Computed values

When C15 Laves phase V2Ta (uniaxially strained by +1% along [001]) is calculated with r2SCAN, the density of states within about 0.2 eV of the Fermi energy is 1.556 states/eV per atom, the ΔE vs. the undeformed cell is 0.509 meV per atom and the stress along the uniaxial loading direction (positive for tension) is 1.251 GPa.
We ran LDA (VWN) on Nb2CAs MAX phase and found that its density of states within about 0.2 eV of the Fermi energy is 0.355 states/eV per atom.
When MnGeTe2 [Pmmm] is calculated with PET-OMat-S (machine-learned potential), the volume is 25.9 Å3/atom.
When K2MnSe2O6 [R-3m] is calculated with PBE+U, the volume is 16.3 Å3/atom. Experiment gives K2MnSe2O6 (R-3m) a volume of 15.45 Å³/atom (diffraction).